orthorhombic Sn2GeSiO8 (space group Cmmm, No. 65) by rigid-ion Morse (force field) (remark: without LO-TO splitting) -> highest zone-center phonon frequency 932 cm-1
SrZnAl2As (space group P3m1) by AM05 -> formation energy -0.24 eV/atom
trigonal Ga2AlAs3 (space group P3m1, No. 156) by PBE -> bulk modulus 63 GPa
monoclinic RhAg3Sn4 (space group P2/m, No. 10) by PET-OMAD-S (machine-learned potential) -> bulk modulus 79 GPa
orthorhombic HfTi3O8 (space group C222, No. 21) by PBE -> volume 12.3 Å³/atom
ZrSe2, free-standing 2D crystal, uniaxial strain εxx = -1.2%, x ∥ shortest lattice vector by PBE0@PBE -> calculated band gap 1.74 eV
cubic CdGa2S4 (space group Fd-3m, No. 227) by PET-MAD-S 1.6+D3(BJ) (machine-learned potential) (remark: without LO-TO splitting) -> highest zone-center phonon frequency 413 cm-1; vs expt.: CdGa2S4 (I-4): highest zone-centre phonon 363 cm⁻¹ (single crystal, room-temperature Raman)
rhombohedral CoAg (space group R-3m, No. 166) by r2SCAN -> density of states within about 0.2 eV of the Fermi level 0.537 states/eV per atom, mean Fermi velocity 5.383 10⁵ m/s, spin polarisation near the Fermi level -52.03 %, largest spin moment on one atom 2.029 μB
PbZrO3 (space group I4/m) by MS2 -> hole mass (harmonic mean over directions) 1.144 m_e
hexagonal KSnSb (space group P63mc, No. 186) by PBEsol -> formation energy -0.33 eV/atom
trigonal Zn2SbI (space group P3m1, No. 156) by MACE-MPA-0+D3(BJ) (machine-learned potential) -> formation energy -0.17 eV/atom
Mn3InN (space group Pm-3m) by PBE -> net magnetic moment 0.71 μB/atom; vs expt.: saturation moment per atom 0.618 μB (perovskite, ferromagnetic, per Mn atom)
chalcopyrite CuGaSe2, -1% [001] uniaxial strain by PBEsol+D3(BJ) (remark: without LO-TO splitting) -> highest zone-center phonon frequency 258 cm-1; vs expt.: unstrained CuGaSe2 (I-42d): highest zone-centre phonon 257 cm⁻¹ (polarised infrared reflectivity)
TiIrSi (space group Pnma) by PBEsol -> longest distance from Si to its first shell of neighbours 2.703 Å
SnGeSi4P8 (space group Pm) by PBE -> volume 22.4 Å³/atom
rhombohedral InGaN2 (space group R-3m, No. 166) by PBE -> volume 11.4 Å³/atom
orthorhombic Na4Au2CS (space group Amm2, No. 38) by PBEsol -> density 5.690 g/cm³, mean distance to the nearest neighbour 2.439 Å, lattice constant a 5.756 Å, lattice constant b 8.439 Å, lattice constant c 6.369 Å, mean distance from the S site to its 6 nearest neighbours 2.684 Å
tetragonal Nb3Si (space group I-4, No. 82), biaxial ε∥ = -0.75%, (001) plane by PBE -> lattice constant a 10.23 Å, lattice constant c 5.185 Å, density 7.513 g/cm³, mean distance to the nearest neighbour 2.591 Å, shortest distance from Si to its first shell of neighbours 2.581 Å, longest distance from Si to its first shell of neighbours 2.903 Å; vs expt.: unstrained Nb3Si (hexagonal): density 7.8 g/cm³
delafossite AgInO2 (space group R-3m), -3.6% biaxial strain in the (10-10) plane by PET-OMAD-S (machine-learned potential) -> lowest optical phonon at the zone centre (negative if imaginary) 77.21 cm⁻¹
CaCr2Nb2O9 (space group Aea2) by PBE+U -> volume 13.2 Å³/atom
β-CsPbI3 by HSE06+D3(BJ) -> calculated smallest direct gap 2.125 eV
tetragonal HfGeSi2O8 (space group I-4m2, No. 119) by SevenNet-0 (machine-learned potential) -> volume 10.4 Å³/atom
hexagonal Ti6VSiC4 (space group P-6m2, No. 187) by PBEsol -> volume 11.9 Å³/atom
monoclinic CdZnS2 (space group Pm, No. 6), biaxial ε∥ = +1.5%, (001) plane by PBEsol -> lattice constant a 6.962 Å, lattice constant b 3.999 Å, lattice constant c 13.03 Å, density 4.500 g/cm³, mean distance to the nearest neighbour 2.390 Å, shortest distance from Cd to its first shell of neighbours 2.480 Å